Computed values

Compound, Space group, System, Theory, Remark, Enthalpy of formation [eV per atom], expt.
AlO6Sc3, R3, -, PBE, -, -3.34, -
IPRu, P-6m2, -, PBE, doubtful: it includes the strain energy of another functional's geometry, 0.27, -
ordered Sn0.5Ge0.5O, P4/nmm, -, SCAN, doubtful: it includes the strain energy of another functional's geometry, -1.27, -
BFeNi, Fmmm, -, LDA, doubtful: it includes the strain energy of another functional's geometry, -0.31, -
Mg4Ta2Se9, P-3c1, -, PBEsol, -, -0.88, -
Hf2MoN4Nb, P-6m2, -, PBEsol, -, -1.33, -
Al5Co2MnPtCu, Pm, -, PBEsol, -, -0.53, -
Cd2EuNa, P4/mmm, -, SevenNet-l3i5 (machine-learned potential), -, -0.19, -
Ag3Sn, P-6m2, -, PBE, doubtful: it includes the strain energy of another functional's geometry, 0.15, "Ag3Sn (Pmmn): formation enthalpy -18.8 kJ/mol (extrapolated from measurements at 327 to 427 K, at 298 K, by electromotive force measurements)"
NbMoSe3S, P3m1, -, LDA, doubtful: it includes the strain energy of another functional's geometry, -0.90, -
Fe6MnPt, Cmmm, -, r2SCAN, doubtful: it includes the strain energy of another functional's geometry, -0.06, -
AlAs4Ga2In, R3m, -, MACE-MPA-0 (machine-learned potential), -, -0.34, -
GeRhSe6SnV, -, free-standing 2D crystal, optB86b-vdW, doubtful: it includes the strain energy of another functional's geometry, -0.28, -
MgGeN2, P3m1, -, PET-OMat-S (machine-learned potential), -, -0.43, -
HfS2Se2Sn, -, free-standing 2D crystal, PBEsol, -, -0.87, -
AlGaSe3, R-3, -, r2SCAN, -, -0.70, -
CuLaO6Zr2, P4/mmm, -, r2SCAN+D3(BJ), -, -3.02, -
Hf2N2O, I4/mmm, -, LDA, doubtful: it includes the strain energy of another functional's geometry, -2.47, -
C6Ta5W, C2/m, -, PBEsol, -, -0.53, -
Mo2Re2S5Se3, Pm, -, PBE+D3(BJ), -, -0.59, -
CuMg, Pm-3m, -, PBEsol, -, -0.06, -
β-Sn3N4, P63/m, -, PBEsol, doubtful, 0.22, -
ordered Ga0.5Al0.5N, R3m, R3m order with 25% unlike pairs, SevenNet-0 (machine-learned potential), -, -0.98, -
Cu3MgO4, P3m1, -, MACE-MPA-0 (machine-learned potential), -, -1.10, -
InN4ScY2, Cm, -, PET-OMAD-S (machine-learned potential), -, -1.39, -
Al7N4P3, R3m, -, PBE, doubtful: it includes the strain energy of another functional's geometry, -0.80, -
Cd5Zn2O7, C2/m, -, WC, doubtful: it includes the strain energy of another functional's geometry, -1.35, -
Nb3Sn2V3, R32, -, rSCAN, doubtful: it includes the strain energy of another functional's geometry, -0.12, -
B2 RuGa, Pm-3m, -, PBEsol, -, -0.30, "formation enthalpy -0.3669 eV/atom (powder, high-temperature direct synthesis calorimetry)"
MoPdTe4, P-3m1, -, SevenNet-0 (machine-learned potential), doubtful: it includes the strain energy of another functional's geometry, -0.26, -
normal spinel Ga2MgO4, -, -, PBEsol, doubtful: it includes the strain energy of another functional's geometry, -2.24, -
B2 AlIr, Pm-3m, -, r2SCAN, -, -1.07, "formation enthalpy -185 kJ/mol (give or take 0.018, by direct synthesis calorimetry)"